Simulation summary

Crystal & Space group & System & Method & Remark & Result & experiment \\
\hline
Zn2SnSe4 & P-42m & neutral Zn vacancy (V_Zn), 28-atom supercell, elemental reference states & HSE & doubtful: it includes the strain energy of another functional's geometry & defect formation energy 3.34 eV & - \\
Ga2Se2Te & Cc & neutral Te-on-Ga antisite (next to 3 Se and 1 Te), 40-atom cell & DFT-LDA & - & total spin moment m_s of the cell 0.981 Bohr magnetons; maximum site-projected spin moment 0.413 Bohr magnetons & - \\
YScO4 & Cm & Dy substituting for Y, 1 in 4 & DD-r²SCANH & - & total spin moment m_s of the cell 5 Bohr magnetons; maximum site-projected spin moment 4.891 Bohr magnetons & - \\
In2Se & Cmcm & (001) facet, t_film = 6.0 Å & r²SCAN & - & workfunction 3.34 eV & - \\
KAgSe & P4/nmm & (100) facet, t_film = 8.9 Å & r²SCAN & - & E_vac − E_VBM 3.57 eV & - \\
Y3Sc2 & C2/c & (001) facet, t_film = 12.4 Å & GGA-PBEsol & - & density of states N(E) averaged over approximately E_F ± 0.2 eV 1.885 states/eV per atom & - \\
TiS3 & P21/m & Co substituting for Ti, 25% Co & HSE & - & calculated max. energy gap near E_F 0.676 eV; calculated HOMO-LUMO energy gap ΔE_HL 0.676 eV; total spin moment m_s of the cell 1 Bohr magnetons; maximum site-projected spin moment 1.501 Bohr magnetons & undoped TiS3 (P21/m): band gap 0.9 eV (77 K, photocurrent spectroscopy) \\
ordered Si0.5Sn0.5 & I-4 & Co-on-Si substitution (Co_Si) (next to 4 Si), substitution level 1/15 & r²SCAN & - & total spin moment m_s of the cell 1 Bohr magnetons; maximum site-projected spin moment 0.978 Bohr magnetons & - \\
Si2CSn & Fmm2 & (100) facet, t_film = 9.2 Å & GGA-PBEsol & - & E_vac − E_VBM 4.87 eV & - \\
ordered Ba0.5Ca0.5Al2O4 & Pm & - & SevenNet-0+D3(BJ) (machine-learned potential) & - & compression modulus 133 GPa & - \\
CaMgGa2 & P4/mmm & Pb-on-Ga substitution (Pb_Ga), substitution level 1/16 & GGA-PBEsol & - & density of states N(E) averaged over approximately E_F ± 0.4 eV 0.354 states/eV per atom & - \\
La2PtNi4Sb3 & C222 & Cd-on-Sb substitution (Cd_Sb) (5-fold site), substitution level 1/9 & HSE & - & density of states N(E) averaged over approximately E_F ± 0.4 eV 0.428 states/eV per atom & - \\
Bi2S2Se & Immm & - & r²SCAN & - & electron effective mass m* 0.18 m₀ & - \\
B$_{2}$Mn$_{2}$Y & I4/mmm & neutral yttrium-on-manganese antisite defect, 25-atom supercell, elemental reference states & GGA-PBEsol & - & defect formation energy 3.30 eV & - \\
CaIrCoSi2 & I-4m2 & - & HSE & doubtful: it includes the strain energy of another functional's geometry & formation enthalpy -0.73 eV per atom & - \\
Fe4Co4Ni5 & I4/m & neutral Fe vacancy, 26-atom cell, from the pure elements & GGA-PBEsol & - & defect formation energy 1.86 eV & - \\